With PBE+U, we obtain for orthorhombic TlCoO2 (space group Pna21, no. 33) a maximum local spin moment of 2.630 μ_B.
With PW91, we obtain for rhombohedral CdMnS2 (space group R3m, no. 160) (remark: not the ground state) a maximum local spin moment of 4.228 μ_B.
With PBE+U, we obtain for orthorhombic MnCoPt2O6 (space group Cmmm, no. 65) a maximum local spin moment of 4.620 μ_B.
Calculations on NaFeAs (space group P4/nmm) (-3% biaxial strain in the (001) plane) with PW91 yield a maximum local spin moment of 1.562 μ_B. In the lab, unstrained NaFeAs (P4/nmm) shows an ordered moment of 0.28 μB (powder, for Fe, 23Na NMR lineshape at low temperature).
Calculations on CsCuVN2 (space group P-4m2) with DFT-LDA (remark: doubtful) yield a maximum local spin moment of 0.001 μ_B.
Calculations on La2Co2Sn (space group Cmce) with GGA-PBE yield a maximum local spin moment of 0.000 μ_B.
Calculations on Mg2VFe3O8 (space group C2/m) with PBE+U yield a maximum local spin moment of 4.300 μ_B.
With RPBE, we obtain for Ca2FeTaO6 (space group I4/m) (remark: not the ground state) a maximum local spin moment of 3.996 μ_B.
Calculations on orthorhombic CdNiO2 (space group Pmmm, no. 47) with GGA-PBEsol yield a maximum local spin moment of 1.418 μ_B.
Calculations on tetragonal Gd3Hg4Ge (space group I4/mcm, no. 140) with PBE+U yield a maximum local spin moment of 7.000 μ_B.
With SCAN, we obtain for Eu2AgCuSb2 (space group P-6m2) a maximum local spin moment of 6.627 μ_B.
With PBE+U, we obtain for orthorhombic AgMnF5 (space group Immm, no. 71) a maximum local spin moment of 3.540 μ_B.